[PBEsol] monoclinic Cd2O8Pd2Pt (C2/m): harmonic mean of the directional hole effective masses = 3.602 m₀
[LDA] Cs2RuF6 (Fm-3m): maximum atom-resolved spin moment = 1.439 μ_B
[r2SCAN] monoclinic Cu2Se2Sr (C2/c): conduction-band effective mass = 0.39 m₀
[vdW-DF-cx] Ge3SnC6 (R3m): mean density of states in a window of roughly ±0.2 eV centred on EF = 0.124 states/eV per atom
[optB86b-vdW+U] MnO3Ti-II, -2.4% (0001) biaxial strain: maximum atom-resolved spin moment = 4.579 μ_B [experiment: unstrained MnO3Ti (R3c): ordered moment = 3.9 μB (for Mn, 2 K, neutron diffraction)]
[MACE-MPA-0 (machine-learned potential)] orthorhombic In2S4Sc (Imma): bulk elastic modulus = 48 GPa
[GW (G₀W₀@PBE)] ordered SnSe0.5Te0.5, freestanding sheet: calculated Eg = 0.61 eV
[r2SCAN] Sr2CrNbO6 (Fm-3m), spins alternating (111) planes: crystallographic density Dx = 5.624 g cm⁻³, average nearest-neighbor distance ⟨dNN⟩ = 2.134 Å
[r2SCAN] orthorhombic Ga5InP4Sb2 (Pmm2): crystallographic density Dx = 4.832 g cm⁻³, average nearest-neighbor distance ⟨dNN⟩ = 2.428 Å, a = 4.060 Å, lattice constant b = 12.18 Å, unit-cell parameter c = 5.773 Å, average distance from the In site to its 4 nearest neighbors = 2.570 Å
[TASK] Rb2LiNiF6 (Fm-3m): magnetization M = 0.10 μ_B/atom
[PET-OMat-S (machine-learned potential)] cubic IrMo2NiSi2 (F-43m), at 4 GPa: average volume per atom = 15.3 A^3/atom
[r2SCAN] monoclinic Ag3As2O8Sc (C2/m): formation energy = -1.50 eV atom⁻¹
[evGW0@r2SCAN] 2H-YCuO2 (P63/mmc), +2.4% biaxial strain in the (10-10) plane: calculated Eg = 3.87 eV [experiment: unstrained YCuO2 (phase not stated): optical gap = 3.5 eV]
[PBEsol] tetragonal CoNi2Pd (P4/mmm): M_orb for the most magnetic atomic species = 0.078 μ_B
[PBEsol] V4CuTe8 (F-43m): mean density of states in a window of roughly ±0.4 eV centred on EF = 0.580 states/eV per atom, electron spin polarization in an energy window around EF = 18.75 %, Voigt–Reuss–Hill shear modulus = 24.39 GPa, VRH-averaged elastic modulus E = 64.27 GPa, single-crystal elastic constant C11 = 93.75 GPa, single-crystal elastic constant C12 = 41.23 GPa
[LC-ωPBE] rhombohedral Al2MnO6Ti (R3), +1% biaxial (0001) strain at constant perpendicular cell length (remark: not the ground state): maximum atom-resolved spin moment = 4.335 μ_B
[PBEsol] rhombohedral CPb2Si (R3m): average volume per atom = 21.1 A^3/atom
[LDA] C11b NbSi2, strained +6.75% in shear between [100] and [001]: calculated Eg = 0.00 eV [experiment: unstrained NbSi2 (P6222): band gap = 0 eV (a metal, no gap)]
[PET-OMat-S (machine-learned potential)] tetragonal Br3CsCu (I4/mmm): single-crystal elastic constant C44 = 6.06 GPa, isotropic Poisson ratio (VRH) = 0.312, polycrystalline longitudinal sound velocity = 1.950 km s⁻¹, aggregate shear-wave velocity VS = 1.019 km s⁻¹, ΘD (elastic) = 105.8 K
[PET-OMat-S (machine-learned potential)] trigonal HfPb2Pd9 (P-3m1): bulk elastic modulus = 133 GPa
[PBEsol] monoclinic Co4CuNi3 (P2/m): magnetization M = 1.05 μ_B/atom
[HSE06] BeCuGaSe3 (Cc), -1% biaxial strain in the (001) plane: calculated Eg = 2.26 eV
[PET-OMat-S (machine-learned potential)] Ba6Mn2N6O (R-3): bulk elastic modulus = 49 GPa
[SCAN] tetragonal Ir8Ta (I4/mmm): mean density of states in a window of roughly ±0.2 eV centred on EF = 0.837 states/eV per atom